SOGGA predicts that intermetallic MnPb4 (Fmmm) ((001)-plane biaxial strain: +2%) (remark: not the ground state) has a calculated band gap of 0.00 eV.
CAM-B3LYP gives C2H6Mg (P2_1/c) a calculated band gap of 8.02 eV.
HSE12s gives ErRu2GaC (Cmcm) a calculated band gap of 0.00 eV.
GLLB-SC predicts that Li2MgSiS4 (I-4) (-1% biaxial strain in the (001) plane) has a calculated band gap of 6.12 eV.
HLE17 gives C8H6Se2 (P2_1/c) (P = 6 GPa) a calculated band gap of 2.14 eV.
HSE06 predicts that In2BNP2 (Cm) has a calculated band gap of 0.51 eV.
HSE06 predicts that LiAgSn2Te2F2 (P-4m2) has a calculated band gap of 1.15 eV.
mTASK gives SnSeO (P3_1) a calculated band gap of 2.42 eV.
r²SCAN+D3(BJ) gives TaSe2 (R-3m) (+1.6% biaxial strain in the (0001) plane) a calculated band gap of 0.00 eV. When unstrained TaSe2 (P63/mmc) is measured, the band gap is 0 eV (a metal, no gap).
HSE06 gives manganese(II) selenide (P-3m1) (remark: not the ground state) a calculated band gap of 0.00 eV. In the lab, MnSe (NaCl type, Fm-3m) shows a band gap of 2.5 eV.
PBEsol predicts that Ga5NAs3P (R3m) has a calculated band gap of 0.00 eV.
HSE03 gives ZrTi3S8 (C2/m) a calculated band gap of 0.61 eV.
GW (G0W0 from HSE06) gives Sr2Ca2MgCdP4 (Cm) (+2% uniaxial strain along [100]) a calculated band gap of 2.20 eV.
r²SCAN-L gives intermetallic YPdGa (P-62m) ((0001)-plane biaxial strain: -1.6%) a calculated band gap of 0.00 eV.
LDA predicts that SbInO3 (Cm) has a calculated band gap of 2.54 eV.
HSE06 gives MgSn2As2 (Cmc21) (+2% uniaxial strain along [100]) a calculated band gap of 0.00 eV.